DFT results

Formula & Symmetry & Case & lab value & Method & Remark & CBM depth below vacuum [eV] \\
\hline
Bi₂Sb₂SeTe₅ & Cm & (0 1 0) surface plane, 8.6 Å film & - & DFT (PBEsol) & - & 4.29 \\
Ge2Si & Imma & (100) surface, 7.9 Å film, hydrogen-capped & - & revPBE & - & 3.17 \\
diamond cubic Si & Fd3̄m & (1 1 1) surface plane, 9.4 Å film, hydrogen-capped & - & LAK & - & 3.39 \\
ZnHg₂STe₂ & Imm2 & (0 1 0) surface plane, 8.8 Å film & - & RPBE & - & 4.15 \\
NaSnP & P63mc & (11-20) surface, 7.9 Å film & - & r2SCAN meta-GGA & - & 2.61 \\
Hg₂Cd₃SeTe₄ & I4̄m2 & (1 0 0) surface plane, 4.6 Å film & - & WC & - & 3.56 \\
Sb₄Se₃Te₃ & C2/m & (0 1 0) surface plane, 8.3 Å film & - & HSE06 hybrid DFT & - & 3.87 \\
LaLuO3 & P3m1 & (11-20) surface, 7.5 Å film & - & HSE06@PBE & - & 1.13 \\
Ga₂CaSb₂ & R3̄m & (112̄0) surface plane, 8.7 Å film & - & DFT-LDA & - & 3.95 \\
Sc₄SeS₅ & - & neutral vacancy on the S sublattice (site 3 of 5) in a sheet, 30-atom cell & - & r2SCAN+D3(BJ)-ATM & doubtful & 5.00 \\
lonsdaleite (C) & P6₃/mmc & (101̄0) surface plane, 4.4 Å film, hydrogen-capped & - & PBE0@PBE & - & 0.50 \\
crocoite (CrPbO₄) & - & (0 0 1) surface plane, 6.9 Å film & - & AM05 & doubtful & 5.17 \\
SiGeO₄ & P4̄2₁m & (1 0 0) surface plane, 8.7 Å film & - & HSE06@PBE & - & 5.16 \\
Ag₄BrClI₂ & I4mm & sheet, 1 layer & - & PBE0@PBE & doubtful & 3.83 \\
ZrHfO₄ & C2/m & sheet, 2 layers & - & HSE06@PBE & - & 2.74 \\
Al₃PAs₂ & P3m1 & (112̄0) surface plane, 5.9 Å film & - & HSE03 & - & 5.03 \\
SnHf₃Se₂S₆ & - & sheet & - & DFT (PBEsol) & - & 6.18 \\
α-quartz SiO₂ & P3₂21 & (0001) surface plane, 5.5 Å film & SiO2 (amorphous): electron affinity 0.9 eV (298 K) & HSE06@PBE & - & 4.21 \\
WSSe & P3̄m1 & sheet, 3 layers & - & r2SCAN meta-GGA & doubtful & 3.61 \\
PtSnS₂TeSe & - & sheet & - & DFT (PBEsol) & - & 4.67 \\
Al₂SeS & - & Cd at the Al position (next to 1 Al and 3 S) in a sheet, 4.17% Cd & - & RPBE & doubtful & 5.39 \\
NiClI & R3m & sheet, 1 layer & - & revPBE & doubtful & 4.62 \\
ZrBaPCl & - & sheet & - & HSE06 hybrid DFT & doubtful & 3.18 \\
Na₄H₃F & P4/mmm & (1 1 0) surface plane, 9.5 Å film & - & PBEsol+D3(BJ) & - & 0.83 \\
zinc-blende InP & F4̄3m & (1 1 0) surface plane, 8.3 Å film & electron affinity 4.4 eV ((110) face, derived from the photoelectric threshold) & DFT (PBEsol) & - & 3.98 \\
M-TaYO₄ & - & (0 1 0) surface plane, 11.1 Å film & - & DFT (PBE) & - & 3.35 \\
CsCl-type CsH & Pm-3m & (110) surface, 8.2 Å film & - & DFT (PBEsol) & - & 0.72 \\
Zr₂Se₃S & Cm & sheet, 1 layer & - & r2SCAN meta-GGA & doubtful & 5.27 \\
sinoite (Si₂N₂O) & - & (0 1 0) surface plane, 5.5 Å film & - & HSE06@PBE & - & 3.16 \\
AlGa₄As₅ & Cm & (0 1 0) surface plane, 6.1 Å film & - & DFT (PBE) & - & 4.74 \\
ZnCdTe₂ & P3m1 & (112̄0) surface plane, 6.6 Å film & - & HSE06 hybrid DFT & - & 3.21 \\
wurtzite AlP & P63mc & (10-10) surface, 13.4 Å film & - & DFT (PBE) & - & 3.96 \\